Calculated properties

| Crystal | Space group | System | Functional | Remark | Result | measured |
|---|---|---|---|---|---|---|
| KRbBrI | P4/mmm | -1.6% (110) biaxial strain | DFT-PBEsol | - | volume 41 Å³ per atom | - |
| SnTi2Pb3O9 | Cm | - | DFT-r2SCAN | - | direction-averaged hole mass mh (harmonic mean) 0.665 m_e | - |
| Ta2HfS2Se4 | P3m1 | - | HSE06+D3(BJ) | - | electronic DOS in a window of about ±0.2 eV centered on the Fermi energy 0.385 states/eV per atom | - |
| NaHS | Aem2 | keeping the AgHS lattice | DFT (LDA) | - | effective mass of electrons 0.34 m_e | - |
| GePtS3Se | Pm | - | MN12-SX | - | calculated VBM–CBM gap 1.6 eV | - |
| C6H6N4O2 | P-1 | +1% biaxial strain in the (100) plane | HSE06+D3(BJ) | - | calculated VBM–CBM gap 3.9 eV | - |
| Ni3Sb | P63/mmc | - | DFT-PBEsol | - | ΔEf -0.2 eV atom⁻¹ | Ni3Sb (δ, Pmmn): formation enthalpy = -75.3 kJ/mol |
| AlInAs2 | P3m1 | -2% (11-20) biaxial strain | DFT-HSE06 | - | cell parameter a 4.105 Å; cell parameter along the c axis 6.702 Å; ρ_calc 4.868 g/cm³; mean NN distance 2.476 Å; min. As–1NN distance 2.428 Å; maximum distance from As to its first-shell neighbors 2.610 Å | - |
| Sn3In3Ir4 | P2/m | - | DFT-HSE06 | - | volume 19 Å³ per atom | - |
| Zn2Cd3Se3TeS | Cm | - | DFT-HSE06 | - | calculated minimum direct band gap 1.324 eV | - |
| Cu3Ag2 | I4/mmm | - | EAM (force field) | - | volume 14 Å³ per atom | - |
| GaRhLa | P-62m | - | MACE-MPA-0 (machine-learned potential) | without LO-TO splitting | highest-frequency Γ mode without LO–TO splitting 167 cm⁻¹ | - |
| CsTlSe | P4/nmm | - | SCAN | - | median of the optical transition energies 3.938 eV | - |
| AuLiSr2P2 | Pmm2 | - | DFT (LDA) | - | calculated VBM–CBM gap 0.0 eV | - |
| SnZnN2 | P2_1/c | - | SevenNet-0+D3(BJ) (machine-learned potential) | - | ΔEf 0.0 eV atom⁻¹ | - |
| CaCo3CuB | P6/mmm | +0.75% biaxial strain in the (0001) plane | DFT-r2SCAN | - | electronic DOS in a window of about ±0.4 eV centered on the Fermi energy 0.746 states/eV per atom; spin polarization ratio near the Fermi energy -60.12 %; largest atomic spin magnetic moment 1.089 Bohr magnetons | - |
| GaPt6Ge | I-42m | +1.6% (001) biaxial strain | DFT-r2SCAN | - | volume 15 Å³ per atom | - |
| ZrAlAgSe4 | I-4 | - | DFT-HSE06 | - | calculated minimum direct band gap 2.795 eV; direction-averaged hole mass mh (harmonic mean) 1.200 m_e | - |
| Co2Fe4Ti7 | C2/m | under 12 GPa | EAM (force field) | doubtful: it relaxed to a cell whose proportions differ from the given one's by over 8% | volume 13 Å³ per atom | - |
| AuInSc2Se4 | P2/m | - | DFT-r2SCAN | - | average distance from the Au site to its 6 nearest neighbors 3.054 Å | - |
| AuCs4I2Cl | P-1 | - | PET-MAD-S 1.6 (machine-learned potential) | - | wavenumber of the lowest-lying optical phonon at the Brillouin zone centre (negative if imaginary) 17.80 cm⁻¹ | - |
| Ir2MnTa | Pmmm | under 6 GPa | MGGAC | not the ground state | electronic DOS in a window of about ±0.4 eV centered on the Fermi energy 0.638 states/eV per atom; largest atomic spin magnetic moment 3.116 Bohr magnetons | - |
| nitronium nitrate (N2O5) | - | - | evGW@r2SCAN | - | calculated minimum direct band gap 7.428 eV | - |
| Al3Cu6Eu2Ba | C2/m | - | DFT-HSE06 | - | electronic DOS in a window of about ±0.4 eV centered on the Fermi energy 0.421 states/eV per atom; spin polarization ratio near the Fermi energy 1.07 %; largest atomic spin magnetic moment 6.961 Bohr magnetons | - |
| In2ZnTi | P4/mmm | - | PBEsol+DMFT | - | maximum long-time d-shell magnetic moment in the paramagnetic phase 0.160 Bohr magnetons; largest instantaneous d-electron local moment 1.704 Bohr magnetons; quasiparticle mass renormalization 1.187 | - |
| W2BiCuO8 | P1 | under 10 GPa | DFT-PBEsol | - | calculated minimum direct band gap 0.627 eV | W2BiCuO8 (P1) at ambient pressure: smallest direct gap = 1.91 eV (powder, UV-visible absorption) |
| Pb2Si3O8 | C2/m | - | DFT-PBEsol | doubtful: it relaxed to a cell whose proportions differ from the given one's by over 8% | ΔEf -2.3 eV atom⁻¹ | - |
| Ru7Si2O12 | C2/c | keeping the Fe7Si2O12 lattice | MACE-MPA-0 (machine-learned potential) | - | wavenumber of the lowest-lying optical phonon at the Brillouin zone centre (negative if imaginary) -48.94 cm⁻¹ | - |
| C9H3Cl2NO2S | C2/c | - | r2SCAN+D4 | doubtful | direction-averaged hole mass mh (harmonic mean) 5.743 m_e | - |
| CsLaPb2O6 | P4/mmm | - | vdW-DF | - | electronic DOS in a window of about ±0.2 eV centered on the Fermi energy 0.250 states/eV per atom | - |
| WBaO4 | I4_1/amd | - | DFT-r2SCAN | - | calculated VBM–CBM gap 4.9 eV | - |
| PtRh2Cd6 | P-3m1 | - | DFT-PBEsol | - | volume 17 Å³ per atom | - |